DFT results

Ga2AlSbTe6 (P2_1/c) by r2SCAN+rVV10 -> density 5.34 g/cm³, energy above competing phases 8 meV/atom, cohesive energy 3.11 eV/atom
TiV2O6 (Pmn2_1) by r2SCAN+U -> density 4.51 g/cm³, energy above competing phases 10 meV/atom
CoIn2Te4 (P-3m1) by r2SCAN+rVV10 (remark: the magnetic order is undecided) -> net magnetic moment 0.14 μB/atom
CoNi3Al4 (Im-3m) by r2SCAN meta-GGA -> net magnetic moment 0.19 μB/atom
MoO2Cl (Cm) by r2SCAN+rVV10 (remark: the magnetic order is undecided) -> largest atomic moment 0.10 μB, magnetisation 0.05 T, size of the spin polarisation at Fermi level 19 %
GeVO(PO4) (P-1) by r2SCAN+U -> gain of a spin spiral over the lowest collinear order 0.0 meV per magnetic atom, angle from collinear of the spiral's nearest spins that turn 0.00 °, twist of the spin spiral 0 ° per nm
Ca2W3Si4 (P2_1/c) by r2SCAN meta-GGA -> density 8.24 g/cm³, cohesive energy 5.50 eV/atom, states at Fermi level 0.234 per eV per atom
Sr3BiN (P6_3/mmc) by r2SCAN meta-GGA -> theoretical band gap 0.89 eV; vs lab value: Sr3BiN (Pm-3m): optical gap = 0.89 eV (at an unstated temperature, by diffuse reflectance, on a powder)
Ni2InGaO5 (P2) by r2SCAN+U -> volume 10.8 Å³/atom
LiMnFeO3 (Cm) by r2SCAN+U -> bulk modulus 95 GPa
Ti13Ga3B20 (P-3m1) by r2SCAN meta-GGA -> density 4.88 g/cm³, energy above competing phases 21 meV/atom, cohesive energy 6.36 eV/atom, states at Fermi level 0.18 per eV per atom
NaCaSb (F-43m) by HSE06 hybrid DFT -> theoretical band gap 2.20 eV
FePdSb4 (P2_12_12), double counting: fixed, kelvin: 600 by PBEsol+DMFT at 600 K with a fixed double counting -> magnetic ions' share of the states at the poorer edge of the gap by DMFT, taken as 0 if there is no gap or a wide band sets it 0.00 %
Ba4Sm4Zn4Mn2Fe2O21 (P-4m2) by a study of an altermagnet's splitting in HSE06 (with r2SCAN's k-mesh correction) (remark: from a coarse k-mesh) -> mean altermagnetic splitting in HSE06 0.093 eV
ThTi6N2 (P-421m) by r2SCAN meta-GGA -> energy above competing phases 18 meV/atom, states at Fermi level 0.42 per eV per atom
Ba2PtSiO6 (C2/c) by r2SCAN meta-GGA -> theoretical band gap 2.05 eV
Cu5BeTe8Cl8 (Ibam) by optB86b-vdW -> formation energy -0.53 eV/atom
PbSn6GeS8 (Pm) by r2SCAN+rVV10 -> bulk modulus 33 GPa
CoSc2ZrO6 (P1) by r2SCAN+U (remark: the magnetic order is undecided) -> largest atomic moment 2.62 μB, magnetisation 0.15 T, lead of parallel spins over the best other order 0.0 meV per magnetic atom
CrNb14N15 (P-62m) by r2SCAN meta-GGA -> density 7.62 g/cm³, energy above competing phases 31 meV/atom, cohesive energy 6.79 eV/atom, states at Fermi level 0.18 per eV per atom
CsZr3F13 (P63mc) by r2SCAN+rVV10 -> volume 15.0 Å³/atom
Ta2CuB2 (C2/m) by r2SCAN meta-GGA -> formation energy -0.67 eV/atom
Y2Ni2O5 (P2_1) by r2SCAN+U -> volume 12.4 Å³/atom
Ba2NiAlN3 (C2/m) by r2SCAN meta-GGA -> theoretical band gap 0.16 eV